First-principles data

Within DFT-r2SCAN, Cs<sub>2</sub>NaCu<sub>3</sub>F<sub>12</sub> [C2] is found to have a maximum local magnetic moment of 1.17 μ_B and a magnetization of 0.00 T. Sc<sub>2</sub>Ti<sub>3</sub>B<sub>4</sub>N<sub>3</sub> [P-3m1] was studied in DFT-PBE, where its E<sub>compound</sub> − E<sub>competing</sub> phases equals 23 meV/atom. Within DFT-PBE, Ta<sub>3</sub>WMo<sub>2</sub>N<sub>2</sub> [P4mm] is found to have a volume per atom of 13.6 Å^3/atom. Within DFT-r2SCAN, Sc5Mg3Pd2Cd2 [F-43m] is found to have a volume per atom of 21.6 Å^3/atom. Within r²SCAN fit to orders, NaGdSiSe<sub>4</sub> [Pnma] (transition: Néel) is found to have a T_N^MF (total-energy mapping) of 2 K and a Weiss temperature θ from a fit to spin-configuration energies of -3 K. Within r²SCANh, PbSnSe<sub>2</sub> [Pmn2<sub>1</sub>] is found to have an E<sub>form</sub> of -0.55 eV/atom. Al<sub>2</sub>CrVO<sub>6</sub> [R3] was studied in r²SCAN+U, where its maximum local magnetic moment equals 2.48 μ_B, its magnetization equals 0.63 T and its energy gain of the FM state over the most stable alternative spin configuration equals 5 meV per magnetic atom. Within rev-vdW-DF2, NaN<sub>3</sub> [P6<sub>3</sub>/mmc] is found to have a total magnetic moment per atom of 0.00 μB/atom. Ni<sub>5</sub>PtZn<sub>2</sub> [P-4m2] was studied in DFT-r2SCAN, where its maximum local magnetic moment equals 0.80 μ_B, its magnetization equals 0.39 T and its magnitude of the spin polarisation P at the Fermi energy equals 61 %. Ba<sub>2</sub>GeTe<sub>2</sub>Se<sub>2</sub> [P2<sub>1</sub>/m] was studied in DFT-HSE06, where its computed band gap E<sub>g</sub> equals 1.55 eV. Y<sub>3</sub>Au<sub>2</sub> [P4/mbm] was studied in DFT-PBE, where its volume per atom equals 25.5 Å^3/atom. Experimentally, it has a volume of 25.38 Å³/atom (293 K, diffraction). Within DFT-r2SCAN, ScCoC [P42/mmc] is found to have an E<sub>form</sub> of -0.38 eV/atom. Within DFT-HSE06, Sr<sub>2</sub>SBr<sub>2</sub> [P6<sub>3</sub>mc] is found to have a computed band gap E<sub>g</sub> of 4.71 eV. CsTl<sub>4</sub>BrF<sub>4</sub> [Cmmm] (gap: HSE06, wavelength: 589, thickness: 500) was studied in r²SCAN+rVV10, where its computed Kane energy at the minimum direct band gap equals 0.81 eV. Within DFT-r2SCAN, Li<sub>3</sub>TbHg<sub>4</sub> [Im-3m] (remark: 4f moments left out) is found to have a total magnetic moment per atom of 0.00 μB/atom. Within DFT-HSE06, In<sub>2</sub>Te<sub>3</sub> [P2<sub>1</sub>] is found to have a computed band gap E<sub>g</sub> of 1.74 eV. In experiments on In2Te3 (β, F-43m), the band gap is 1.02 eV (300 K, indirect, optical). PbMnF<sub>6</sub> [R-3] was studied in r²SCAN+U, where its volume per atom equals 15.4 Å^3/atom. Na7Ni3O10 [C2/m] was studied in r²SCAN+U, where its crystal density equals 4.06 g/cm^3, its E<sub>compound</sub> − E<sub>competing</sub> phases equals 82 meV/atom and its DOS at the Fermi level equals 0.05 per eV per atom. Pd<sub>2</sub>Sb [P-62m] was studied in DFT-r2SCAN, where its E<sub>form</sub> equals -0.41 eV/atom. Within r²SCAN+U, Pb<sub>2</sub>Fe<sub>5</sub>O<sub>9</sub> [C2/m] is found to have an E<sub>form</sub> of -1.52 eV/atom. Within the RPA on formation and cohesion (on PBEsol's orbitals), Pd<sub>2</sub>GaSn [P6<sub>3</sub>/mmc] (remark: from white Sn) is found to have a formation energy from exact exchange plus RPA correlation (EXX+RPA) of -0.61 eV/atom. Within DFT-r2SCAN, Zr<sub>2</sub>As [P4/nmm] is found to have a crystal density of 7.19 g/cm^3, an E<sub>compound</sub> − E<sub>competing</sub> phases of 66 meV/atom, a cohesive energy (E<sub>coh</sub>) of 5.73 eV/atom and a DOS at the Fermi level of 0.48 per eV per atom. Within DFT-r2SCAN, Be<sub>2</sub>GeO<sub>4</sub> [I-42d] is found to have a total magnetic moment per atom of 0.00 μB/atom. LiHS [Ama2] (start: r²SCAN) was studied in G0W0@r²SCAN, where its min. E<sub>g</sub>^dir (G0W0, r2SCAN start) equals 6.30 eV and its difference between the direct and fundamental band gaps (G0W0 from r2SCAN) equals 0.00 eV. Within DFT-r2SCAN, ZnHfO<sub>3</sub> [R-3] is found to have a total magnetic moment per atom of 0.00 μB/atom. MnCrO2(OH)2 [P1] was studied in r²SCAN+U, where its maximum local magnetic moment equals 3.31 μ_B, its magnetization equals 0.00 T and its energy gain of the FM state over the most stable alternative spin configuration equals -8 meV per magnetic atom. NiFe<sub>5</sub>O<sub>8</sub> [Cm] was studied in r²SCAN+U, where its volume per atom equals 10.8 Å^3/atom. Cs<sub>3</sub>As [I4/mcm] was studied in r²SCAN+rVV10, where its crystal density equals 2.80 g/cm^3 and its cohesive energy (E<sub>coh</sub>) equals 1.70 eV/atom. Within DFT-r2SCAN, ScCo3B2 [P6/mmm] (no spin) is found to have an E<sub>form</sub> of -0.45 eV/atom. Within DFT-r2SCAN, Li<sub>2</sub>Hg<sub>3</sub>O<sub>3</sub> [Cm] is found to have an E<sub>form</sub> of -0.99 eV/atom. Within DFT-r2SCAN, ScCoGe [Pnma] is found to have a volume per atom of 15.4 Å^3/atom. Cs<sub>3</sub>TiF<sub>7</sub> [P4/mbm] was studied in DFT-r2SCAN, where its volume per atom equals 20.3 Å^3/atom. Measurements on Cs3TiF7 (P4/mbm) find a volume of 20.60 Å³/atom (diffraction).